Q: What does PET-MAD-S 1.6 (machine-learned potential) give for orthorhombic TaTiC (tantalum titanium carbide) (Pmmn)?
A: The compression modulus is 194 GPa.

Task: estimate the HSE06 result for CoBiS4 (C2/m).
Answer: theoretical electronic band gap 0.0 eV

Task: estimate the PBEsol result for tetragonal Ga2SbBi (P-4m2).
Answer: theoretical electronic band gap 0.0 eV

Q: What does HSE06 give for Ba4P2IBr (P2/m)?
A: The theoretical electronic band gap is 2.0 eV.

Task: estimate the DD-r²SCANH+SOC result for rhombohedral GaAl3BAs5 (R3m) (biaxial ε∥ = -0.75%, (0001) plane).
Answer: theoretical direct band gap 0.942 eV

Q: What does HISS give for ScNi4Cu (F-43m) (at 4 GPa)?
A: The density of states N(E) averaged over approximately EF ± 0.2 eV is 0.391 states/eV per atom.

Task: estimate the LDA result for tetragonal KGaSe2 (potassium gallium selenide) (I-42d).
Answer: formation energy -1.0 eV per atom

Q: What does MACE-MPA-0 (machine-learned potential) give for hexagonal Ta4ZnC2P (P-6m2)?
A: The compression modulus is 227 GPa.

Task: estimate the HSE06 result for orthorhombic MgZn3Se3Te (Pmm2).
Answer: theoretical direct band gap 2.172 eV

Task: estimate the PET-MAD-S 1.6 (machine-learned potential) result for monoclinic InGaAl2N3Sb (Pm) (keeping the InGaAl2N3As lattice) (remark: without LO-TO splitting).
Answer: highest phonon wavenumber at q = 0 (without LO–TO splitting) 643 cm⁻¹

Task: estimate the CHGNet 0.3.0 (machine-learned potential) result for zinc-blende InP (F-43m) (+2% biaxial strain in the (110) plane, other dimensions held) (remark: without LO-TO splitting).
Answer: highest phonon wavenumber at q = 0 (without LO–TO splitting) 215 cm⁻¹
In the lab, unstrained InP (zinc blende, F-43m) shows a highest zone-centre phonon of 302 cm⁻¹ (confocal micro-Raman).

Task: estimate the PBEsol result for tetragonal BGe2P (I-42d).
Answer: theoretical electronic band gap 0.3 eV

Task: estimate the HSE06 result for W3Mo3Al2 (P-4m2).
Answer: volume per atom 15 Å^3/atom

Q: What does HSE06 give for tetragonal intermetallic PdIn2 (I4/mcm) (biaxial ε∥ = -0.8%, (100) plane)?
A: The theoretical electronic band gap is 0.0 eV.

Q: What does PBEsol0 give for orthorhombic BiNbO4 (bismuth niobium oxide) (Cmc21) (biaxial ε∥ = +2%, (001) plane)?
A: The theoretical direct band gap is 4.500 eV.
Experiment gives unstrained BiNbO4 (P-1) a band gap of 3.36 eV (powder, diffuse reflectance).

Q: What does HSE06 give for trigonal NaLiV2S4 (sodium lithium vanadium sulfide) (P-3m1)?
A: The volume per atom is 15 Å^3/atom.

Q: What does LDA give for Mg3PBr3 (Pm-3m)?
A: The elastic modulus C44 is 29.71 GPa, the Poisson's ratio (Hill) is 0.231, the polycrystalline longitudinal sound velocity is 5.185 km/s, the transverse sound velocity vt of the polycrystalline aggregate is 3.066 km/s and the θD^el is 360.9 K.

Task: estimate the GW (G0W0@HSE06) result for BP (P-6m2) (-3% uniaxial strain along [1-100], other dimensions held).
Answer: theoretical electronic band gap 1.2 eV
Measurements on unstrained BP (F-43m) find a band gap of 2.0 eV (298 K).

Task: estimate the LDA result for LiNbO3-type ZnGeO3 (ε_[11-20] = -1%, uniaxial).
Answer: volume per atom 9 Å^3/atom

Task: estimate the MS2 result for RbKH2 (R3m).
Answer: theoretical direct band gap 3.742 eV

Q: What does r²SCAN give for Zr6Al2GaN3 (C2/m)?
A: The average distance from Ga to its 12 nearest neighbors is 3.103 angstrom and the average distance from Al to its 12 nearest neighbors is 3.106 angstrom.

Task: estimate the WC result for Ba3Mg3Sb2AsH3 (R3).
Answer: orientationally averaged effective hole mass (harmonic average) 0.422 m_0 and E_mix (ref. BaMgAsH and BaMgSbH, both P3m1) 2.292 meV per atom

Q: What does PET-OMAD-S+D3(BJ) (machine-learned potential) give for trigonal CdHgZn2Te4 (cadmium mercury zinc telluride) (P3m1)?
A: The elastic modulus C44 is 14.05 GPa, the Poisson's ratio (Hill) is 0.354, the polycrystalline longitudinal sound velocity is 3.245 km/s, the transverse sound velocity vt of the polycrystalline aggregate is 1.543 km/s and the θD^el is 166.4 K.

Task: estimate the MGGAC result for monoclinic Au3AlRh2S6 (gold aluminum rhodium sulfide) (C2/m).
Answer: orientationally averaged effective hole mass (harmonic average) 0.929 m_0